First-principles data

Q: What does DFT (PBEsol) give for Ge3N4 (P31c)?
A: The lattice constant a is 8.230 Å, the lattice constant c is 5.952 Å, the density is 5.212 g/cm³ and the mean distance to the nearest neighbour is 1.836 Å.
Experimentally, Ge3N4 (P31c) has a = 8.202, c = 5.941 Å (α) and a density of 5.25 g/cm³ (α).

Q: What does revTPSS give for PbCaFeBiO6 (F-43m)?
A: The magnetic moment is 0.3 μB/atom.

Q: What does r2SCAN meta-GGA give for Nb3Al3C5 (P63/mmc) (on the lattice of Hf3Al3C5)?
A: The calculated band gap is 0.0 eV.

Q: What does DFT (PBEsol) give for W2CoB2 (Immm) (at 2 GPa)?
A: The lattice constant a is 3.158 Å, the lattice constant b is 4.520 Å, the lattice constant c is 7.036 Å, the density is 14.82 g/cm³, the mean distance to the nearest neighbour is 2.089 Å and the shortest distance from W to its first shell of neighbours is 2.319 Å.
Measurements on W2CoB2 (Immm) find a = 3.177, b = 4.564, c = 7.075 Å (diffraction, on the paper's own axes).

Q: What does DFT (PBE) give for trigonal Na2BaMgPNO8 (P3, #143) (under uniaxial strain of +3.6% in the [11-20] direction, other dimensions fixed) (remark: doubtful)?
A: The hole mass (harmonic mean over directions) is 3.760 m_e.

Q: What does r2SCAN+D3(BJ) give for tetragonal RbAgCuBr4 (P4_2/mmc, #131) (biaxially strained by +2% in the (100) plane, cell otherwise fixed)?
A: The calculated band gap is 0.0 eV.

Task: estimate the DFT (PBEsol) result for hexagonal LuRu5 (P6/mmm, #191) (remark: doubtful).
Answer: volume 16 Å³/atom

Task: estimate the GFN1-xTB (tight binding) result for zinc-blende SiGe (biaxially strained by +1.6% in the (110) plane, cell otherwise fixed).
Answer: lowest optical phonon at the zone centre (negative if imaginary) 307.7 cm⁻¹

Task: estimate the r2SCAN meta-GGA result for cubic perovskite calcium zirconium trioxide (under 1.5 GPa pressure).
Answer: electron effective mass 0.52 m_e

Q: What does DFT (PBEsol) give for tetragonal Fe2IrAl (P4/mmm, #123) (same cell size and shape as Fe2CoAl)?
A: The density of states within about 0.2 eV of the Fermi level is 0.927 states/eV per atom and the mean Fermi velocity is 2.711 10⁵ m/s.

Q: What does SevenNet-0 (machine-learned potential) give for Au (Im-3m)?
A: The elastic constant C11 is 113.9 GPa, the elastic constant C12 is 131.5 GPa and the elastic constant C44 is 22.10 GPa.

Q: What does DFT (PBEsol) give for TaMoO4 (P21/c)?
A: The volume is 11 Å³/atom.

Task: estimate the PBE+rVV10L result for monoclinic ZrPtS4 (P2/m, #10) (ε_biax = -2% in the (100) plane).
Answer: hole mass (harmonic mean over directions) 0.529 m_e

Task: estimate the rSCAN result for trigonal CdZnTe2 (P3m1, #156) (ε_biax = -2.4% in the (0001) plane).
Answer: calculated smallest direct gap 1.081 eV

Task: estimate the DFT (PBE) result for Te6O11Br2 (Cmcm) (+3% shear strain between [001] and [010]).
Answer: hole mass (harmonic mean over directions) 1.246 m_e, energy relative to the unstrained cell 0.775 meV/atom and shear stress 0.470 GPa

Q: What does r2SCAN meta-GGA give for Nb4C3Si MAX phase (under uniaxial strain of -3% in the [0001] direction, other dimensions fixed) (remark: doubtful)?
A: The density of states within about 0.4 eV of the Fermi level is 0.332 states/eV per atom and the energy relative to the unstrained cell is 14.76 meV/atom.

Task: estimate the r2SCAN meta-GGA result for WFe (Cmmm) (-2.4% biaxial strain in the (001) plane).
Answer: calculated band gap 0.0 eV

Task: estimate the r2SCAN meta-GGA result for trigonal ZnS (zinc monosulfide) (P3m1, #156) (ε_biax = -1.2% in the (0001) plane).
Answer: energy relative to the unstrained cell 2.957 meV/atom and mean in-plane stress, positive in tension -1.956 GPa

Task: estimate the r2SCAN meta-GGA result for rutile VO2 (P42/mnm) (spins alternating (001) planes).
Answer: magnetic moment 0.0 μB/atom

Q: What does r2SCAN meta-GGA give for hexagonal ZrCo6Ge3Si3 (P-6m2, #187) (ε_biax = +0.8% in the (0001) plane)?
A: The volume is 13 Å³/atom.

Task: estimate the LAK result for monoclinic In4Ga2P3Sb3 (Cm, #8) (ε_biax = -1.6% in the (001) plane).
Answer: volume 29 Å³/atom

Task: estimate the DFT (PBE) result for ZrTaGe2 (Pmmm).
Answer: formation energy -0.3 eV/atom

Q: What does HSE06+D3(BJ)-ATM give for hexagonal ZnIn2S4 (zinc thioindate) (P6_3mc, #186) (-3% strain applied along the [1-100] axis)?
A: The calculated smallest direct gap is 0.923 eV.
Experiment gives unstrained ZnIn2S4 (hexagonal, P63mc) a band gap of 2.4 eV (powder, UV-vis diffuse reflectance).

Q: What does PW91 give for cubic TiO2 (titanium(IV) oxide) (Fm-3m, #225) (same cell size and shape as HfO2)?
A: The calculated smallest direct gap is 1.518 eV.
In experiments on unstrained TiO2 (anatase, I41/amd), the smallest direct gap is 3.5 eV.